Computed values

We ran WC on PbTe3 in P4/mmm (remark: doubtful: the k-mesh, or the interpolation on it, may be too coarse) and found that its mean density of states in a window of roughly ±0.2 eV centred on EF is 0.431 states/eV per atom and its Fermi velocity averaged over the Fermi surface is 10.75 10⁵ m/s. When Lu2TaNbSe8 in P2 is calculated with revTPSS, the theoretical bandgap energy is 0.36 eV. In experiments on unstrained Au (Fm-3m), the plasma energy is 8.45 eV (Drude fit to optical data). We ran DFT-PBEsol on gold in #225 (+2% uniaxial strain along [110]) and found that its mean density of states in a window of roughly ±0.2 eV centred on EF is 0.285 states/eV per atom, its Fermi velocity averaged over the Fermi surface is 13.34 10⁵ m/s, its Drude plasma energy ħω_p averaged over directions is 8.918 eV, its directionally averaged resistivity–mean free path product is 8.384 10⁻¹⁶ Ω m² and its uniaxial tensile stress (negative in compression) is 1.469 GPa. When In5AlP4As2 in P3m1 is calculated with v2-sregTM, the theoretical bandgap energy is 0.62 eV.